DFT results

With LDA+SOC, we obtain for an atomically thin sheet of 2H beta-gallium selenide (2 ML) an ionization energy of 5.6 eV. Measurements on GaSe (P-6m2) find an ionisation energy of 5.4 eV (ultraviolet photoemission in ultrahigh vacuum).
With GLLB-SC, we obtain for an atomically thin sheet of ordered W$_{0.5}$Mo$_{0.5}$S$_{1.5}$Se$_{0.5}$ (No. 8) (2 ML) a calculated smallest direct gap of 1.677 eV.
With DFT-PBE, we obtain for a neutral Fe vacancy in iron (No. 139) (32-atom supercell) a mean outward shift of the defect site's first shell of neighbours of -0.018 Å and a largest shift of a host atom of 0.039 Å.
With DFT-PBEsol, we obtain for the (001) surface of MnFe6 (C2/m) (14.4 Å film) (remark: doubtful) a density of states within about 0.2 eV of the Fermi level of 1.869 states/eV per atom.
With HSE06@PBE, we obtain for rutile zinc fluoride(001) surface (film 4.7 angstroms in thickness) a calculated band gap of 6.2 eV. Measurements on bulk ZnF2 (P42/mnm) find a band gap of 7.0 eV.
With DFT (LDA), we obtain for Cd5HgTe6 (P3m1) a lattice constant a of 4.548 Å and a lattice constant c of 22.25 Å.
With DFT-PBE, we obtain for a C-for-N substitution in germanium nitride (No. 220) (1 out of 16) a substitution energy of 2.1 eV.
With DFT-PBE, we obtain for ordered PdSi$_{0.5}$Ge$_{0.5}$(010) surface (No. 26) (film 12.3 angstroms in thickness) a work function of 4.3 eV.
With DFT-PBEsol, we obtain for Ge$_{2}$Sn(11$\bar{2}$0) surface (No. 164) (H-terminated 6.3 Å slab) a calculated band gap of 1.0 eV.
Calculations on a Sn-for-Sb substitution (next to 6 Te) in a sheet of GeSb$_{2}$SeTe$_{3}$ (12.5% Sn substitution) with DFT-r2SCAN (remark: doubtful) yield a work function of 4.5 eV.
Calculations on a (010) film of PbCO3 (about 8 Å thick, with S for the outermost O) with PW91 yield an ionization energy of 5.4 eV.
With PBE+D3(BJ), we obtain for a neutral S-on-Mo antisite in 2H-MoS2 (P63/mmc) (under +1% of biaxial strain in the (0001) plane, 24-atom cell) a calculated widest gap near the Fermi level of 0.205 eV and a calculated gap between filled and empty levels of 0.000 eV.